{"compound": "SiC: 4H-SiC with 2 N added and 3 C removed, in charge state +2, structure 82772c", "method": "PBEsol", "net change in energy since the start [eV]": -0.41}
{"compound": "PtBe", "space_group": "Cmcm, #63", "system": "(111) surface", "method": "DFT-PBE", "work function Φ [eV]": 5.17}
{"compound": "Sr2FeO4", "space_group": "I4/mmm", "method": "DFT-r2SCAN", "volume per atom [Å³ per atom]": 13.0}
{"compound": "ZrCoGa", "space_group": "P-62m", "system": "interstitial H", "method": "DFT-r2SCAN", "E_b of one added H atom [eV]": 0.60, "volume change on inserting one H atom [Å^3]": 3.2, "net cell magnetic moment change ΔM for one added H atom [μ_B]": 0.85}
{"compound": "Au3Ni/Re(0001) under +0.5% strain at 400 °C", "method": "PBE", "d-band center ε_d [eV]": -3.82, "lowest swap energy with the first subsurface layer [eV]": 0.88, "ΔE for CO adsorption [eV]": -1.35, "metal–CO stretching frequency for on-top CO [cm-1]": 467, "stretching frequency ν(C–O) for top-site CO [cm-1]": 2027}
{"compound": "CsLuTh3As5", "space_group": "R3m, #160", "method": "DFT-PBE", "volume per atom [Å³ per atom]": 29.7}
{"compound": "LaOsSi", "space_group": "P4/nmm, #129", "method": "DFT-r2SCAN", "calculated density [g cm⁻³]": 9.08, "energy of cohesion [eV atom⁻¹]": 6.28, "DOS(E_F) [per eV per atom]": 0.724}
{"compound": "YOCl", "space_group": "P4/nmm, #129", "method": "HSE06+D3", "volume per atom [Å³ per atom]": 16.2, "observed": "volume 16.75 Å³/atom (diffraction)"}